Within r2SCAN, a neutral Br vacancy in Fr2PdBr6 [Fm-3m] (36-atom cell) is found to have a computed largest spacing between adjacent energy levels near the Fermi level of 0.553 eV and a computed HOMO-LUMO gap of 0.553 eV.
Within HSE06, MgBeSi2As4 [I-4, No. 82] is found to have a computed largest spacing between adjacent energy levels near the Fermi level of 1.839 eV and a computed HOMO-LUMO gap of 1.839 eV.
A Te-for-Se substitution (Te_Se) in chalcopyrite silver selenogallate (site fraction 1/16) was studied in HSE06, where its computed largest spacing between adjacent energy levels near the Fermi level equals 1.383 eV and its computed HOMO-LUMO gap equals 1.383 eV. Measurements on undoped AgGaSe2 (I-42d) find a band gap of 1.83 eV.
A Sb-for-Se substitution (Sb_Se) (next to 4 Cd) in ordered Mg0.2Cd0.8Se [I-4, No. 82] (site fraction 1/15) was studied in HSE06, where its computed largest spacing between adjacent energy levels near the Fermi level equals 0.666 eV, its computed HOMO-LUMO gap equals 0.491 eV, its total magnetization of the cell equals 1 Bohr magnetons and its highest spin moment of any atom equals 0.339 Bohr magnetons.
Within HSE06, a K-for-Sr substitution (K_Sr) (12-fold site) in strontium pyrotantalate (Sr2Ta2O7) [Cmcm, No. 63] (site fraction 1/8) is found to have a computed largest spacing between adjacent energy levels near the Fermi level of 4.424 eV and a computed HOMO-LUMO gap of 0.000 eV. As measured, undoped Sr2Ta2O7 (Cmcm) has a band gap of 4.6 eV.
A neutral Be-on-Cu antisite in BeCu2Cl4 [I-42m] (35-atom cell) was studied in r2SCAN, where its computed largest spacing between adjacent energy levels near the Fermi level equals 2.340 eV and its computed HOMO-LUMO gap equals 0.000 eV.
Within LDA, a neutral Sn vacancy (V_Sn) (site 1 of 2) in PbSn4Te5 [C2/m, No. 12] (30-atom host supercell) is found to have a computed largest spacing between adjacent energy levels near the Fermi level of 0.401 eV and a computed HOMO-LUMO gap of 0.000 eV.
LiH2SeI [Pmma] was studied in LDA, where its computed largest spacing between adjacent energy levels near the Fermi level equals 3.075 eV and its computed HOMO-LUMO gap equals 3.075 eV.
A S-for-O substitution (S_O) (site 3 of 3) in tungstia (WO3) [P212121, No. 19] (site fraction 1/24) was studied in HSE06, where its computed largest spacing between adjacent energy levels near the Fermi level equals 1.843 eV and its computed HOMO-LUMO gap equals 1.843 eV. When undoped WO3 (phase not stated) is measured, the band gap is 2.8 eV (indirect, approximate).
Within LAK, Rb2LaNb2O7Cl [P4/mmm, No. 123] is found to have a computed largest spacing between adjacent energy levels near the Fermi level of 2.200 eV and a computed HOMO-LUMO gap of 2.200 eV.
In8BiAs9 [Cm, No. 8] (middle impurity pair) was studied in HSE06, where its computed largest spacing between adjacent energy levels near the Fermi level equals 0.465 eV and its computed HOMO-LUMO gap equals 0.465 eV.
Within r2SCANh, a Re-for-Bi substitution (Re_Bi) in bismuth oxyselenide (Bi2O2Se) [I4/mmm, No. 139] (site fraction 1/18) (remark: doubtful) is found to have a computed largest spacing between adjacent energy levels near the Fermi level of 0.661 eV.
A neutral S interstitial in CuHgSI [Pna21] (32-atom cell) was studied in HSE06, where its computed largest spacing between adjacent energy levels near the Fermi level equals 1.615 eV and its computed HOMO-LUMO gap equals 1.615 eV.
Within mTASK, an As-for-S substitution (As_S) in SiSSe [P-1, No. 2] (site fraction 1/12) (remark: doubtful) is found to have a computed largest spacing between adjacent energy levels near the Fermi level of 1.967 eV.
A neutral As-on-Sb antisite (next to 3 Al and 1 Ga) in Ga3Al3As4Sb2 [P3m1] (48-atom cell) was studied in HSE12, where its computed largest spacing between adjacent energy levels near the Fermi level equals 0.821 eV and its computed HOMO-LUMO gap equals 0.821 eV.
barium manganese trioxide (BaMnO3) [R3m, No. 160] was studied in HSE06, where its computed largest spacing between adjacent energy levels near the Fermi level equals 3.510 eV, its computed HOMO-LUMO gap equals 3.510 eV and its highest spin moment of any atom equals 2.728 Bohr magnetons. In the lab, BaMnO3 (P63/mmc) shows an ordered moment of 1.31 μB (for Mn, 1.7 K, neutron powder diffraction).
A Sb-for-Se substitution (Sb_Se) (site 1 of 2) in YSc2In3Se6 [C2/m, No. 12] (site fraction 1/18) was studied in HSE06, where its computed largest spacing between adjacent energy levels near the Fermi level equals 0.571 eV and its computed HOMO-LUMO gap equals 0.000 eV.
Within HSE06, a neutral Ge vacancy (V_Ge) (site 3 of 4) in SnGe4Se4Te [Cm, No. 8] (30-atom host supercell) is found to have a computed largest spacing between adjacent energy levels near the Fermi level of 0.418 eV and a computed HOMO-LUMO gap of 0.000 eV.
A sheet of SiAsS was studied in HSE06, where its computed largest spacing between adjacent energy levels near the Fermi level equals 2.528 eV and its computed HOMO-LUMO gap equals 2.528 eV.
Within DD-RSH-CAM, As substituting for O (5-fold site) in orthorhombic CaTiO3 [Pnma] (1 in 24) (remark: doubtful) is found to have a computed largest spacing between adjacent energy levels near the Fermi level of 1.841 eV. Experiment gives undoped CaTiO3 (Pnma) a band gap of 3.24 eV (powder, diffuse reflectance).
Within Hartree-Fock, Si substituting for Ge (site 3 of 3) in SnGe [P-6m2] (16.7% Si) (remark: doubtful) is found to have a computed largest spacing between adjacent energy levels near the Fermi level of 5.260 eV and a computed HOMO-LUMO gap of 5.260 eV.
Neutral antisite Ga on the As sublattice (Ga_As) (next to 2 Ga and 2 In) in InGa2AlAs4 [Amm2, No. 38] (64-atom host supercell) was studied in HSE06, where its computed largest spacing between adjacent energy levels near the Fermi level equals 0.586 eV and its computed HOMO-LUMO gap equals 0.586 eV.
A H-for-O substitution (H_O) (next to 3 Nb) in B-diniobium pentoxide [C2/c, No. 15] (site fraction 1/20) was studied in r2SCAN-L, where its computed largest spacing between adjacent energy levels near the Fermi level equals 2.223 eV and its computed HOMO-LUMO gap equals 0.358 eV. In experiments on undoped Nb2O5 (phase not stated), the band gap is 3.49 eV.
A neutral In vacancy (V_In) in In2STe2 [Fdd2, No. 43] (30-atom host supercell) was studied in HSE06, where its computed largest spacing between adjacent energy levels near the Fermi level equals 1.198 eV, its computed HOMO-LUMO gap equals 1.198 eV, its total magnetization of the cell equals 1 Bohr magnetons and its highest spin moment of any atom equals 0.322 Bohr magnetons.